Formula	Space group	System	experimental value	Method	Remark	Result
Ge$_3$Te$_4$(0001) surface	R-3m, rhombohedral	-	-	r2SCAN+rVV10	-	surface formation energy 0.19 J/m²
ordered W$_{0.875}$Mo$_{0.125}$	R-3m, rhombohedral	-	-	r2SCAN	-	mass density 18.08 g cm⁻³; energy above the lowest-energy combination of other phases -1 meV/atom; cohesive energy 7.68 eV per atom; density of states at the Fermi level 0.37 per eV per atom
Sc$_3$Co$_2$Si$_3$	Cmcm, orthorhombic	-	-	r2SCAN	-	rigidity modulus 86 GPa; Young's modulus 211 GPa
U4Ir7Ge6	Im-3m	-	-	r2SCAN	-	highest magnetic moment on any atom 2.08 μ_B; net magnetization 0.00 T; magnitude of the spin polarisation of the Fermi-level density of states 0.00 %; energy gain of the FM state over the most stable alternative spin configuration -17 meV per magnetic atom
alpha′-FeCo	-	neutral Co-site vacancy (VCo)	-	r2SCAN	-	total magnetic moment change ΔM upon vacancy formation -2.2 μ_B
TiZn3Ga3	R-3m	-	-	r2SCAN	-	average volume per atom 16.5 Å³/atom
In$_2$Ti$_5$N$_3$(01-12) surface	R-3m, rhombohedral	-	-	the study of adsorption in HSE06 (starting from r2SCAN's structures)	-	adsorption energy E$_{ads}$ of H at the HSE06 level -0.61 eV; adsorption energy E$_{ads}$ of N at the HSE06 level -1.28 eV; hydrogen adsorption energy minus nitrogen adsorption energy with the HSE06 hybrid functional 0.66 eV
Ga4SnSb2Te	I-4	-	-	the study of doping limits (r2SCAN, against HSE06's band edges)	-	p-type Fermi-level pinning energy above the valence-band maximum 0.11 eV; n-type Fermi-level limit below E$_C$ 0.366 eV
tetragonal WSi2	I4/mmm	(110) surface	-	r2SCAN	-	r²SCAN adsorption energy E$_{ads}$ of molecularly adsorbed H$_2$ -0.74 eV
MnP-type NiSi	Pnma	-	volume 12.10 Å³/atom (diffraction)	LDA	-	average volume per atom 11.5 Å³/atom
BaGa2GeS6	P3	neutral S vacancy	-	r2SCAN	-	total magnetic moment change ΔM upon vacancy formation 0.00 μ_B
Ni$_5$Pd	Cmmm, orthorhombic	-	-	r2SCAN	-	equilibrium crystal shape (ECS) elongation 1; flatness of the equilibrium crystal shape 1.04; average surface energy γ$_{avg}$ of the Wulff particle 1.99 J/m²; formation energy of a 5 nm nanoparticle 0.210 eV per atom; ECS sphericity 0.92
CdWN$_2$	P6$_3$mc, hexagonal	-	-	r2SCAN+rVV10	-	mass density 11.33 g cm⁻³; energy above the lowest-energy combination of other phases 127 meV/atom; cohesive energy 5.10 eV per atom; density of states at the Fermi level 0.13 per eV per atom
Ti$_3$Mo$_3$B$_4$(122) surface	Amm2, orthorhombic	-	-	the study of adsorption in HSE06 (starting from r2SCAN's structures)	-	E$_{ads}$ of CO (HSE06) -2.304 eV
fergusonite TmNbO$_4$	-	-	-	HSE06	4f levels left out	calculated E$_{gap}$ 5.22 eV
Ca$_5$Nb$_4$O$_{15}$	P-3m1, trigonal	-	-	HSE06	-	calculated direct gap E$_g$^dir 4.12 eV
YSi3	I4/mmm	interstitial H	-	PBEsol	-	E$_b$ of one added H atom -0.46 eV; partial atomic volume of a single added H atom 4.7 Å³; change in total magnetic moment of the cell on adding one H atom 0.00 μ_B
Lu$_2$Si$_2$O$_7$	P4$_3$2$_1$2, tetragonal	-	-	r2SCAN	-	ΔH$_f$ -3.48 eV per atom
Zr$_4$PtGa(211) surface	I422, tetragonal	-	-	the study of a molecule's splitting in DFT (r2SCAN, on a path from the gas that only a learned potential relaxed)	on the ZrPt side of (211)	dissociative adsorption barrier of gas-phase H$_2$S (r2SCAN) 0.00 eV
Mg$_7$BeGa$_{16}$Si$_8$As$_{32}$(103) surface	I-42m, tetragonal	-	-	r2SCAN	-	surface formation energy 0.81 J/m²
PtCr2O8	C2/m	-	-	r2SCAN+D4	-	ΔH$_f$ -1.40 eV per atom
Na$_2$CdF$_4$	Pbam, orthorhombic	-	-	r2SCAN+rVV10	-	rigidity modulus 23 GPa; Young's modulus 61 GPa
Sr$_{24}$Sb$_8$Po(BO$_2$)(BO$_3$)$_7$	Amm2, orthorhombic	-	-	r2SCAN	-	mass density 4.39 g cm⁻³; energy above the lowest-energy combination of other phases 82 meV/atom; cohesive energy 5.27 eV per atom
Cd3TeS2	Fdd2	-	-	r2SCAN+rVV10	-	mass density 5.25 g cm⁻³; energy above the lowest-energy combination of other phases 23 meV/atom; cohesive energy 2.78 eV per atom